* Zr2SSe2Te (P3m1): PBE+D3(BJ) length of lattice vector a 3.681 angstrom, cell length c 25.26 angstrom, theoretical density 5.603 g/cc, mean nearest-neighbour (NN) spacing 2.688 angstrom, min. Te–1NN distance 2.913 angstrom, longest Te–neighbour distance in the first coordination sphere 2.929 angstrom
* FeCo2Si (Fm-3m): r2SCAN (remark: doubtful) DOS within ~0.2 eV of E_F 0.178 states/eV per atom, DOS spin polarization near E_F 59.91 %
* L11 PdAg (R-3m): PBE DOS within ~0.2 eV of E_F 0.493 states/eV per atom, mean Fermi velocity ⟨v_F⟩ 6.367 10⁵ m/s
* CuNa2LiS2 (P-6m2): PET-OMat-S (machine-learned potential) mean atomic volume 18.1 A^3/atom
* ZrSnSSe3 (P3m1), +2% biaxial strain in the (0001) plane: CHGNet 0.3.0+D3(BJ) (machine-learned potential) mean atomic volume 24.2 A^3/atom
* ReMoS4, freestanding sheet: r2SCAN electron work function 4.62 eV
* CoNb (Pm-3m): PBEsol (remark: doubtful) DOS within ~0.2 eV of E_F 1.039 states/eV per atom
* gallium(III) nitride (Fmm2): PBE0@PBE calculated direct band gap 3.553 eV [measured: GaN (wurtzite, P63mc): band gap 3.4 eV (at Γ)]
* ZnCdMn2 (P4/mmm): PET-OMat-S (machine-learned potential) (remark: without LO-TO splitting) highest Γ-point phonon frequency 214 1/cm
* GeSiO4 (C2), (001) biaxial strain, ε = -1.2%: HSE06@PBE calculated band gap 6.07 eV
* CdAuMg2 (Fm-3m): SevenNet-0 (machine-learned potential) K_0 64 GPa
* witherite (BaCO3) (Pnma): PBE conduction-band effective mass 0.95 m0
* Ti2N2O (Cmc21): PBE K_0 101 GPa
* HfSi4C5 (P3m1): PBEsol ΔH_f -0.14 eV/atom
* Hg2SnSeTe2 (P3m1): r2SCAN+rVV10 calculated band gap 0.00 eV
* BaCl2 (P-62m): PBEsol mean atomic volume 28.1 A^3/atom [measured: BaCl2 (Fm-3m): volume 32.95 Å³/atom (diffraction)]
* RuMoN2 (P3m1): r2SCAN mean atomic volume 10.2 A^3/atom
* TiZrPbSrO6 (Pmm2), -1.5% uniaxial deformation along [001]: PBE mean atomic volume 13.8 A^3/atom
* Al2SeS (Pmn21), +0.5% uniaxial deformation along [001]: PBE lowest Γ-point phonon frequency excluding acoustic modes (imaginary reported as negative) 62.60 1/cm, relative permittivity ε_r (electronic contribution, averaged over directions) 6.219
* cubic strontium cobaltite, (001) biaxial strain, ε = -0.5%: PBEsol DOS within ~0.2 eV of E_F 0.665 states/eV per atom, DOS spin polarization near E_F -74.66 %, max. atomic spin moment m_s 1.767 μB, strain energy 0.490 meV/atom, mean in-plane stress σ_∥ (positive = tensile) -1.272 GPa [measured: unstrained SrCoO3 (cubic perovskite, Pm-3m): ordered moment 2.1 μB (polycrystal, for Co, electrochemical synthesis)]
* ReB2-type RuB2 (P63/mmc): PET-OMAD-S (machine-learned potential) mean atomic volume 8.8 A^3/atom [measured: RuB2 (Pmmn): volume 8.97 Å³/atom (diffraction)]
* Co3Pd (R-3m): PW91 DOS within ~0.2 eV of E_F 1.110 states/eV per atom, mean Fermi velocity ⟨v_F⟩ 2.965 10⁵ m/s, DOS spin polarization near E_F -71.18 %, max. atomic spin moment m_s 1.797 μB
* CaPbPBr (Pmm2): r2SCAN calculated direct band gap 1.243 eV
* Ba2HgZnO4 (P4/mmm), -1% biaxial strain in the (001) plane: PBE out-of-plane strain normal to (001) 0.379 %
* Al2Ga2Bi2S9 (Pbam): MACE-MPA-0 (machine-learned potential) K_0 31 GPa
* 1:2 ordered perovskite barium magnesium niobate, at p = 2.5 GPa: HSE06@PBE calculated direct band gap 4.936 eV
* Mg2PI (R3m), on the lattice of Mg2PBr: PBE+D3 K_0 44 GPa
* FeRuBi2O6 (R3): LDA (VWN) net magnetic moment μ 0.39 μ_B/atom
* Si4C3Ge (P-4m2): PBEsol length of lattice vector a 3.206 angstrom, cell length c 9.612 angstrom, theoretical density 3.715 g/cc, mean nearest-neighbour (NN) spacing 1.958 angstrom
* GaTlPAs (Pmm2), (001) biaxial strain, ε = +0.75%: MACE-MPA-0 (machine-learned potential) mean atomic volume 25.8 A^3/atom
* rock-salt HfC (Fm-3m), -3% biaxial strain in the (001) plane, other dimensions held: PET-OMat-S (machine-learned potential) strain energy 45.97 meV/atom, mean in-plane stress σ_∥ (positive = tensile) -21.52 GPa
* SiGe2N4 (I-42d), -1.5% biaxial strain in the (001) plane: PET-OMat-S (machine-learned potential) mean atomic volume 10.8 A^3/atom